Computed values

tin molybdenum tungsten oxide Sn2MoWO8 (space group Imm2), 1 + 1 superlattice by r²SCAN → V/N 11.9 Å^3/atom
molybdenum arsenide MoAs (space group I41md) by LAK → V/N 16.7 Å^3/atom
intermetallic Fe2MnPt (space group P-6m2) by optB88-vdW → V/N 13.5 Å^3/atom
Ni2BC (space group Amm2), 1 + 1 superlattice by LDA → V/N 7.7 Å^3/atom
ThSi2-type YSi2 by GGA-PBEsol → V/N 18.7 Å^3/atom; vs measured: YSi2 (P6/mmm): volume 17.53 Å³/atom (diffraction)
Heusler TaCo2Al by LDA (remark: doubtful) → V/N 12.4 Å^3/atom
IrPtAl2 (space group R-3m), 4 + 4 superlattice by r²SCAN → V/N 13.9 Å^3/atom
intermetallic GdYIn2Al4 (space group P4/mmm), 1 + 1 superlattice by GGA-PBEsol → V/N 20.5 Å^3/atom